Simulation summary

[LDA] SSeSn (No. 164): calculated minimum direct energy gap = 0.755 eV
[PBEsol] TiCo2Ni (P4/mmm), -0.8% biaxial strain in the (100) plane: average volume per atom = 11.1 A^3/atom
[PBE+D3(BJ)] Zr2S3Te (P3m1), on the lattice of W2S3Te: nearest-neighbor distance averaged over all atoms = 2.561 Å, mean Zr-site bond distance (CN = 6) = 2.607 Å
[optB88-vdW] WMoS2Se2 (P3m1), +4.5% biaxial strain in the (0001) plane: calculated band gap = 0.24 eV [measured: WMoS2Se2 (alloy, P63/mmc): optical gap = 1.74 eV (nanostructure, UV-Vis absorbance)]
[PBEsol] AuO₂Tl (No. 166): electronic density of states near the Fermi level (within about 0.2 eV) = 0.322 states/eV per atom, ⟨vF⟩ = 3.449 10⁵ m/s
[PBEsol] Ir₂RuW (No. 25), uniaxial strain ε = +2% along [001]: average volume per atom = 14.3 A^3/atom
[PBEsol] InGaN2 (Pmn21): electron band mass = 0.05 m₀
[MACE-MPA-0 (machine-learned potential)] Tl-1201 (Ba₂CuO₅Tl), +2% (001) biaxial strain: average volume per atom = 16.5 A^3/atom [measured: unstrained Ba2CuO5Tl (P4/mmm): volume = 15.71 Å³/atom (diffraction)]
[SCAN] W4Te3S5, sheet, +0.75% biaxial strain in its plane: calculated band gap = 0.00 eV
[GW (G0W0 from PBE)] Hf2ZrSSe5 (P3m1), +1.6% biaxial strain in the (0001) plane: calculated band gap = 1.08 eV
[LAK] BaBiLa (No. 139) (remark: doubtful: it includes the strain energy of another functional's geometry): ΔHf = -0.80 eV per atom
[PBE] ordered CsNiCl₁.₅I₁.₅ (No. 8), AFM stacking of FM (001) layers: average volume per atom = 34.8 A^3/atom
[PBE] Mo₂W (No. 69): unit cell dimension a = 3.171 Å, b-axis lattice constant = 4.487 Å, unit-cell parameter c = 13.44 Å, density ρ = 13.05 g/cc, nearest-neighbor distance averaged over all atoms = 2.742 Å, minimum distance from W to its nearest neighbors = 2.747 Å
[GW (G0W0 from PBE)] HfPtS₂Se₂ (No. 6): calculated band gap = 1.11 eV
[PBE] ordered Hf₀.₅Ti₀.₅O₂ (No. 115), lattice parameters set to HfSnO₄ values: nearest-neighbor distance averaged over all atoms = 2.003 Å, mean Ti-site bond distance (CN = 4) = 1.982 Å
[HSE06@PBE] Ag₃BiO₃ (No. 161): calculated minimum direct energy gap = 2.753 eV